Simulation summary

At the r²SCAN level, a 2D sheet of HfSSe (P3m1, No. 156) (3 layers) shows a computed lowest direct band-gap energy E_dir of 1.810 eV.
According to PBE0+D3(BJ), the (010) surface plane of Ag2Na3Cl5 (Immm, No. 71) (8.3 Å film) has a computed lowest direct band-gap energy E_dir of 4.340 eV.
According to GGA-PBEsol, the (100) surface plane of AlGa2As2Sb (Pmn21, No. 31) (6.2 Å film) (remark: doubtful: the gap is so narrow that the bands may be crossed or inverted) has a computed lowest direct band-gap energy E_dir of 0.549 eV.
At the rev-vdW-DF2 level, boron arsenide (P-6m2, No. 187) shows a computed lowest direct band-gap energy E_dir of 0.667 eV. Measurements on BAs (zinc blende, F-43m) find a smallest direct gap of 4.12 eV (300 K, spectroscopic ellipsometry).
At the GGA-PBE level, the (100) surface plane of SnHfO4 (C2/m, No. 12) (10.5 Å film) shows a computed lowest direct band-gap energy E_dir of 1.849 eV.
According to HSE06@PBE, the (0001) surface plane of β-germanium nitride (P63/m, No. 176) (6.2 Å film) has a computed lowest direct band-gap energy E_dir of 2.113 eV.
At the GGA-PBEsol level, the (110) surface plane of cubic zinc telluride (8.7 Å film) shows a computed lowest direct band-gap energy E_dir of 1.766 eV. In the lab, bulk ZnTe (cubic, F-43m) shows a band gap of 2.26 eV (300 K).
At the GLLB-SC level, sanmartinite (zinc tungstate) shows a computed lowest direct band-gap energy E_dir of 4.873 eV.
According to GGA-PBEsol, the (0001) surface plane of SiSn (P-6m2, No. 187) (14.1 Å film, hydrogen-capped) has a computed lowest direct band-gap energy E_dir of 0.163 eV.
At the HSE06@PBE level, a 2D sheet of Bi4SSe5 (Pm, No. 6) (2 layers) shows a computed lowest direct band-gap energy E_dir of 0.938 eV.
According to HSEsol, the (100) surface of GaAlO3 (Pmn21) (9.2 Å film) (remark: doubtful: the cells may differ in a second way, such as a distortion that only some of them made, so their differences needn't come from the stated change) has a computed lowest direct band-gap energy E_dir of 4.217 eV. Measurements on GaAlO3 (alloy, R-3c) find a band gap of 6.45 eV (film, XPS energy-loss onset).
At the r²SCAN level, zirconium nitride chloride (R-3m, No. 166) shows a computed lowest direct band-gap energy E_dir of 2.460 eV. As measured, it has a smallest direct gap of 3.4 eV (at an unstated temperature, by optical absorption).
According to HSE06@PBE, the (11-20) surface plane of 2H-gallium antimonide (12.9 Å film) has a computed lowest direct band-gap energy E_dir of 1.432 eV. Measurements on GaSb (P63mc) find a band gap of 0.84 eV (nanostructure, monochromated valence EELS onset).
According to r2SCAN+D4, a 2D sheet of Sb2Se2Te (R3m, No. 160) (1 layer) has a computed lowest direct band-gap energy E_dir of 1.096 eV.
According to HSE06@PBE, the (100) surface plane of Zn3S2Se (Imm2, No. 44) (9.6 Å film) has a computed lowest direct band-gap energy E_dir of 3.357 eV.
According to HSE, the (110) surface plane of cubic indium nitride (14.3 Å film) has a computed lowest direct band-gap energy E_dir of 0.866 eV. As measured, bulk InN (zincblende, F-43m) has a band gap of 0.61 eV (direct).
According to HSE, the (001) surface plane of alpha-cristobalite-like carbon dioxide (7.1 Å film) has a computed lowest direct band-gap energy E_dir of 7.683 eV.
At the PBE+D3(BJ) level, WSeTe (Pm, No. 6) shows a computed lowest direct band-gap energy E_dir of 0.838 eV.
At the HSE06@PBE level, ZrHfS4 (P2/m, No. 10) shows a computed lowest direct band-gap energy E_dir of 1.822 eV.
At the HSE level, a 2D sheet of arsenic triselenide (P21/c, No. 14) (3 layers) shows a computed lowest direct band-gap energy E_dir of 1.853 eV. Experimentally, bulk As2Se3 (phase not stated) has a smallest direct gap of 2.0 eV (single crystal, 300 K, optical absorption).
At the PBE0@PBE level, AgP2BiSe6 (R-3) (remark: doubtful: the k-mesh, or the interpolation on it, may be too coarse) shows a computed lowest direct band-gap energy E_dir of 2.549 eV. Experimentally, AgP2BiSe6 (R-3) has a smallest direct gap of 1.67 eV (20 K, micro-thermoreflectance).
At the PBE0@PBE level, antifluorite lithium selenide shows a computed lowest direct band-gap energy E_dir of 5.086 eV.
According to HSE06@PBE, the (100) surface plane of tetragonal hafnium oxide (3.6 Å film) has a computed lowest direct band-gap energy E_dir of 5.730 eV. In experiments on bulk HfO2 (monoclinic, P21/c), the smallest direct gap is 5.61 eV (powder, 300 K, diffuse reflectance).
According to HSE06@PBE, the (11-20) surface plane of GeSi3 (R3m, No. 160) (7.8 Å film, hydrogen-capped) has a computed lowest direct band-gap energy E_dir of 1.823 eV.